UAs2 (No. 62), (100) in-plane biaxial strain of +3.6% by r²SCAN+SOC => computed band gap 0.0 eV; vs expt.: unstrained UAs2 (P4/nmm): band gap 0 eV (a metal, no gap)
Ga2Al2PSb3 (No. 5), constrained to the Ga2Al2AsSb3 lattice by DFT-HSE06 => computed band gap 1.4 eV
LaY4LuO9 (Cm) by DFT-r2SCAN => computed band gap 4.3 eV
RbTlAu2I4 (No. 23) by DFT-PBEsol => computed band gap 2.2 eV
NpBr3 (No. 176) by HSE06+SOC => computed band gap 2.8 eV
luzonite Cu3AsS4, under an applied pressure of 1.5 GPa by DFT (LDA) => computed band gap 0.0 eV; vs expt.: Cu3AsS4 (I-42m) at ambient pressure: band gap 1.2 eV
Ta2CrMn3 (No. 166), all spins aligned parallel by DFT (LDA) => computed band gap 0.0 eV
In2Ga2P3As (No. 6) by HSE06@PBE => computed band gap 1.0 eV
MnCr2O8 (No. 147), all spins aligned parallel by DFT-HSE06 => computed band gap 2.9 eV
Ga2Zn2O5 (No. 164) by r²SCAN+rVV10 => computed band gap 2.4 eV
K2SrCd2Te4 (No. 12) by sX-LDA => computed band gap 1.6 eV
Ta2SnTe6 (No. 12) by rMS-RPBEl => computed band gap 0.0 eV
BaRa2Ga3Si3H3 (No. 146) by DFT-HSE06 => computed band gap 1.1 eV
InAl3PSb3 (No. 25) by DFT-PBEsol => computed band gap 0.5 eV
V2Mo2Se3Te5 (No. 8), under an applied pressure of 8 GPa by vdW-DF2 => computed band gap 0.0 eV
Pt2Pd3 (No. 139) by DFT (LDA) => computed band gap 0.0 eV